DFT results

According to r2SCAN, AgCuSe2 (P-4m2) has a cell volume per atom of 22.8 Å^3/atom. According to r2SCAN+rVV10, TlCaBr2Cl (Amm2) has a cell volume per atom of 34.0 Å^3/atom. According to r2SCAN+rVV10, Rb2ZrPdAs2 (P-4m2) has a cell volume per atom of 26.8 Å^3/atom. At the r2SCAN level, Fe3V3AsSe3 (R3m) shows a cell volume per atom of 17.0 Å^3/atom. At the r2SCAN+rVV10 level, TlAg5CdSe4 (Cm) shows a cell volume per atom of 23.0 Å^3/atom. At the rev-vdW-DF2 level, NaMgSb (P4/nmm) shows a cell volume per atom of 27.3 Å^3/atom. Measurements on it find a volume of 27.57 Å³/atom (diffraction). At the r2SCAN level, Rb4SrZnO4 (I222) shows a cell volume per atom of 21.1 Å^3/atom. According to r2SCAN, Sb16O23 (P-421m) has a cell volume per atom of 18.5 Å^3/atom. At the LDA level, Zr3Pt (Pm-3n) shows a cell volume per atom of 19.1 Å^3/atom. According to r2SCAN+rVV10, PbICl (R-3m) has a cell volume per atom of 35.7 Å^3/atom. According to r2SCAN, ZrCuGe (I4/mmm) has a cell volume per atom of 16.3 Å^3/atom. According to r2SCAN+rVV10, HgIn2S4 (R3m) has a cell volume per atom of 24.6 Å^3/atom. Experimentally, HgIn2S4 (Fd-3m) has a volume of 22.57 Å³/atom (diffraction). At the r2SCAN level, Cr2N (P-31m) shows a cell volume per atom of 10.4 Å^3/atom. In the lab, it shows a volume of 9.97 Å³/atom (diffraction). According to r2SCAN+rVV10, CaGeSe2 (Pm) has a cell volume per atom of 25.1 Å^3/atom. According to r2SCAN, LuCrB4 (Cmmm) (no spin) has a cell volume per atom of 9.3 Å^3/atom. According to r2SCAN+rVV10, Cs2NaBiCl6 (P-3m1) has a cell volume per atom of 31.1 Å^3/atom. Experimentally, Cs2NaBiCl6 (Fm-3m) has a volume of 31.87 Å³/atom (298 K, diffraction).